HSE06 predicts that BaRb3HTe2 (I4mm, no. 107) has a computed band gap of 2.72 eV.
PBEsol predicts that Nb2KO5 (I4_1/amd, no. 141) has a computed band gap of 0.00 eV.
r²SCAN predicts that IrMgH (P4/mmm, no. 123) has a computed band gap of 0.00 eV.
HSE06 predicts that SnCaS2 (I4_1/amd, no. 141) has a computed band gap of 0.95 eV.
HSE06 gives SnTl2As2S6 (P-3, no. 147) a computed band gap of 1.65 eV. Measurements on it find an optical gap of 1.68 eV (at an unstated temperature, by diffuse reflectance).
r2SCAN+rVV10 predicts that Pb4SCl6 (Imm2) has a computed band gap of 2.70 eV. Experimentally, it has an optical gap of 2.5 eV (Pb4SeBr6 type, reflection spectra).
HSE06 gives Cs5GeP3 (P-62m, no. 189) a computed band gap of 0.68 eV.
DD-r2SCANH with spin-orbit coupling predicts that NaGeIO6 (P312) has a computed band gap of 6.37 eV.
HSE06 predicts that Li2SeCl6 (P-31m, no. 162) has a computed band gap of 3.61 eV.
r2SCAN+rVV10 gives CaSbBr (P4/nmm, no. 129) a computed band gap of 0.00 eV.
HSE06 predicts that Li3LuI6 (C2/m) has a computed band gap of 3.18 eV.
PBEsol gives LaC6 (P6/mmm, no. 191) a computed band gap of 0.00 eV.
HSE06 gives tetragonal Pb2CsCl5 a computed band gap of 4.79 eV. As measured, it has an optical gap of 4.27 eV (tetragonal layered, optical absorption).
r2SCAN+rVV10 gives PdGeS (Pca2_1, no. 29) a computed band gap of 0.30 eV.
HSE06 with spin-orbit coupling predicts that Cd2SrAs2 (P-3m1, no. 164) has a computed band gap of 0.82 eV.
HSE06 gives MnLiP (P4/nmm, no. 129) a computed band gap of 1.34 eV.